[non-SCC DFTB (tight binding)] alpha-cristobalite SiO₂, +1.2% axial strain in the [100] direction: energy relative to the unstrained cell = 0.428 meV/atom, uniaxial stress, positive in tension = 0.860 GPa
[LDA] ScInAlN₃ (space group C2/m, monoclinic), -3.6% (100) biaxial strain: volume = 10.2 Å³/atom
[LDA] Ba2YInSe5 (space group Cmc21), -0.5% biaxial strain in the (001) plane: calculated smallest direct gap = 1.091 eV; vs measured: unstrained Ba2YInSe5 (Cmc21): band gap = 2.31 eV (powder, diffuse reflectance)
[PBE] ordered In₀.₇₅Ga₀.₂₅Se₀.₇₅S₀.₂₅, freestanding sheet, in-plane strain: +2.4%, biaxial: calculated band gap = 1.11 eV
[GW (G0W0 from PBE)] InAl₅P₆ (space group P3m1, trigonal): calculated smallest direct gap = 2.562 eV
[SCAN] wurtzite ZnTe: calculated band gap = 1.68 eV; vs measured: ZnTe (P63mc): band gap = 2.3 eV (nanostructure, micro-photoluminescence of single nanowires at room temperature)
[PET-MAD-S 1.6 (machine-learned potential)] K₂TaSbO₆ (space group P4/mmm, tetragonal): elastic constant C44 = 107.0 GPa, Poisson's ratio (Hill average) = 0.209, longitudinal speed of sound in a polycrystal = 7.444 km/s, transverse speed of sound in a polycrystal = 4.517 km/s, elastic Debye temperature = 638.2 K
[PET-MAD-S 1.6 (machine-learned potential)] ZrPtGe (space group P4/nmm, tetragonal): volume = 21.0 Å³/atom; vs measured: ZrPtGe (Pnma): volume = 16.91 Å³/atom (295 K, diffraction)
[HSE06@PBE] Ba₂OTe (space group R-3m, rhombohedral), -0.75% (11-20) biaxial strain: calculated band gap = 1.69 eV; vs measured: unstrained Ba2OTe (P4/nmm): optical gap = 3.0 eV (approximate value)
[PBE] TbMn4Sb12 (space group Im-3): lattice constant a = 9.313 Å
[SCAN] Al₃P₂As (space group P3m1, trigonal), +2.4% biaxial (0001) strain at constant perpendicular cell length: mean electron effective mass = 0.33 m_e
[r2SCAN] delta′-Ti₂N, +1.5% (001) biaxial strain: volume = 12.8 Å³/atom; vs measured: unstrained Ti2N (I41/amd): volume = 12.58 Å³/atom (diffraction)
[PBEsol] InSbS₃, freestanding sheet: mean in-plane Young's modulus of the sheet = 61.80 N/m
[vdW-DF-C09] NbAs₂ (space group C2/m, monoclinic): calculated band gap = 0.00 eV; vs measured: band gap = 0 eV (a metal, no gap)
[r²SCAN+D3(BJ)-ATM] CdZnO2 (space group P-4m2): calculated smallest direct gap = 0.371 eV
[optB88-vdW] CaGa2 (space group P63/mmc), +2% biaxial strain in the (0001) plane, other dimensions held: density of states within about 0.2 eV of the Fermi level = 0.138 states/eV per atom
[PBE] WMoN2 (space group Pmm2): density of states within about 0.2 eV of the Fermi level = 0.533 states/eV per atom, mean Fermi velocity = 5.347 10⁵ m/s
[PBE] InAs, +0.75% axial strain in the [111] direction: energy relative to the unstrained cell = 0.388 meV/atom, uniaxial stress, positive in tension = 0.589 GPa
[MACE-MPA-0 (machine-learned potential)] Ba₃Ti₂SnO₉ (space group Cmmm, orthorhombic), +1% (001) biaxial strain: energy relative to the unstrained cell = 2.356 meV/atom, mean in-plane stress, positive in tension = 2.719 GPa
[PBE+U] Bi2MnNiO6 (space group P21/c): lattice constant a = 5.413 Å, lattice constant b = 5.695 Å, lattice constant c = 9.446 Å, β of the conventional cell = 124.8 °
[PBE] Ba2ZrTiO6 (space group P4/mmm): hole mass (harmonic mean over directions) = 1.258 m_e
[PBE] ordered Mg₀.₂Cd₀.₂Zn₀.₆Te (space group R3m, rhombohedral): mean electron effective mass = 0.08 m_e
[PBE+D3(BJ)] Sn₂HfS₆ (space group P-3m1, trigonal): mean electron effective mass = 0.52 m_e
[PBEsol] AuBi₄ (space group Ccce, orthorhombic): density = 11.80 g/cm³, mean distance to the nearest neighbour = 2.936 Å, lattice constant a = 6.613 Å, lattice constant b = 13.04 Å, lattice constant c = 6.740 Å, mean distance from the Bi site to its 4 nearest neighbours = 3.127 Å
[PET-OMat-S (machine-learned potential)] AgInTe₂ (space group P3m1, trigonal): volume = 35.3 Å³/atom; vs measured: AgInTe2 (I-42d): volume = 33.02 Å³/atom (diffraction)
[PBEsol] ordered In₀.₅Al₀.₅Sb (space group P-4m2, tetragonal), +1.6% axial strain in the [001] direction: calculated band gap = 0.48 eV
[PBE0@PBE] ZnF₂ (space group P6₂22, hexagonal): calculated band gap = 7.50 eV; vs measured: ZnF2 (P42/mnm): band gap = 7.0 eV
[PBEsol] KNbO3 (space group Amm2), +1% biaxial strain in the (100) plane: longest distance from Nb to its first shell of neighbours = 2.195 Å, strain normal to the (100) plane = -0.498 %
[PBEsol] Pb₅Si₆ (space group C2/c, monoclinic), 6 GPa: lattice constant a = 9.374 Å, lattice constant b = 8.370 Å, lattice constant c = 12.09 Å, density = 8.436 g/cm³, mean distance to the nearest neighbour = 2.576 Å, mean distance from the Pb site to its first shell of neighbours = 3.067 Å
[PBE] BaSrZrPbO₆ (space group Pmm2, orthorhombic), same cell size and shape as BaSrTiPbO₆: mean distance to the nearest neighbour = 2.187 Å, mean distance from the Zr site to its 5 nearest neighbours = 2.025 Å
[PBE] ordered Ge₀.₅Si₂.₅N₄ (space group Pm, monoclinic), -3% axial strain in the [010] direction: calculated smallest direct gap = 4.087 eV
[SevenNet-0 (machine-learned potential)] FeB-type TiSi (space group Pnma), -1.2% uniaxial strain along [010]: volume = 14.9 Å³/atom